Calculated properties

## rhombohedral Sr2O(CN2) (R-3m)
the RPA on formation and cohesion (on r²SCAN's orbitals) results
E_coh (RPA): 5.27 eV per atom
RPA formation energy: -1.57 eV per atom

## corundum-type Tl2O3
the RPA on formation and cohesion (on r²SCAN's orbitals) results
E_coh (RPA): 3.14 eV per atom
RPA formation energy: -0.78 eV per atom
expt.: Tl2O3 (Ia-3): cohesive energy = 3.12 eV per atom (heats of formation), formation enthalpy = -394.6 kJ/mol (298.15 K)

## monoclinic Mg2SnGeN4 (Pc)
the RPA on formation and cohesion (on r²SCAN's orbitals) results
E_coh (RPA): 4.23 eV per atom

## NaSrPS4 (P21/m)
the RPA on formation and cohesion (on r²SCAN's orbitals) results
E_coh (RPA): 3.69 eV per atom
RPA formation energy: -1.29 eV per atom

## monoclinic Y2Ir2Ge (yttrium iridium germanide) (C2/c)
the RPA on formation and cohesion (on r²SCAN's orbitals) results
E_coh (RPA): 6.32 eV per atom
RPA formation energy: -0.94 eV per atom

## monoclinic Pd-Au compound Pd2Au5 (C2/c)
the RPA on formation and cohesion (on r²SCAN's orbitals) results
E_coh (RPA): 3.43 eV per atom
RPA formation energy: -0.07 eV per atom

## hexagonal NaNbO2 (sodium niobium oxide) (P63/mmc)
the RPA on formation and cohesion (on r²SCAN's orbitals) results
E_coh (RPA): 5.65 eV per atom
RPA formation energy: -2.435 eV per atom

## Cu2MgO3 (Pmmn)
the RPA on formation and cohesion (on r²SCAN's orbitals) results
E_coh (RPA): 4.06 eV per atom
RPA formation energy: -1.52 eV per atom

## Cu3Au-type MnNi3
the RPA on formation and cohesion (on r²SCAN's orbitals) results
E_coh (RPA): 3.98 eV per atom

## cubic Ir-In compound IrIn2 (Fm-3m)
the RPA on formation and cohesion (on r²SCAN's orbitals) results
E_coh (RPA): 4.28 eV per atom

## orthorhombic Sr3MgO4 (strontium magnesium oxide) (Amm2)
the RPA on formation and cohesion (on r²SCAN's orbitals) results
E_coh (RPA): 4.84 eV per atom
RPA formation energy: -2.86 eV per atom

## tetragonal Ca(PF6)2 (P-4m2)
the RPA on formation and cohesion (on r²SCAN's orbitals) results
E_coh (RPA): 4.08 eV per atom
RPA formation energy: -2.96 eV per atom

## monoclinic MnFeSi2 (manganese iron silicide) (P21)
the RPA on formation and cohesion (on r²SCAN's orbitals) results
E_coh (RPA): 4.20 eV per atom

## monoclinic InZr2Te4 (indium zirconium telluride) (P2/m)
the RPA on formation and cohesion (on r²SCAN's orbitals) results
E_coh (RPA): 4.15 eV per atom

## cubic Ca6ZrO8 (calcium zirconium oxide) (Fm-3m)
the RPA on formation and cohesion (on r²SCAN's orbitals) results
E_coh (RPA): 5.66 eV per atom

## orthorhombic Na-Pt-Pb compound NaPtPb2 (Cmcm)
the RPA on formation and cohesion (on r²SCAN's orbitals) results
E_coh (RPA): 3.43 eV per atom
RPA formation energy: -0.29 eV per atom

## Heusler Co2TiAl (Fm-3m)
the RPA on formation and cohesion (on r²SCAN's orbitals) results
E_coh (RPA): 4.54 eV per atom

## ilmenite-type NaNbO3 (R-3)
the RPA on formation and cohesion (on r²SCAN's orbitals) results
E_coh (RPA): 5.72 eV per atom
RPA formation energy: -2.66 eV per atom
expt.: NaNbO3 (Pbcm): formation enthalpy = -1315.9 kJ/mol (298 K)

## cubic BP
the RPA on formation and cohesion (on r²SCAN's orbitals) results
E_coh (RPA): 4.98 eV per atom
RPA formation energy: -0.516 eV per atom
expt.: cohesive energy = 984 kJ/mol, or 5.1 eV per atom (heats of formation), formation enthalpy = -115 kJ/mol (give or take 0.024, from β-rhombohedral boron and white phosphorus, at 298 K, by fluorine combustion calorimetry)

## hexagonal Hf-Be compound HfBe5 (P6/mmm)
the RPA on formation and cohesion (on r²SCAN's orbitals) results
E_coh (RPA): 3.94 eV per atom
RPA formation energy: -0.22 eV per atom

## Ca4AsBr5 (C2/m)
the RPA on formation and cohesion (on r²SCAN's orbitals) results
E_coh (RPA): 3.59 eV per atom

## Be2SeS (R3m)
the RPA on formation and cohesion (on r²SCAN's orbitals) results
E_coh (RPA): 4.04 eV per atom
RPA formation energy: -1.16 eV per atom

## Tl3Bi (P63/mmc)
the RPA on formation and cohesion (on r²SCAN's orbitals) results
E_coh (RPA): 2.33 eV per atom
RPA formation energy: -0.03 eV per atom

## orthorhombic HfZr3N (hafnium zirconium nitride) (Pmn21)
the RPA on formation and cohesion (on r²SCAN's orbitals) results
E_coh (RPA): 6.55 eV per atom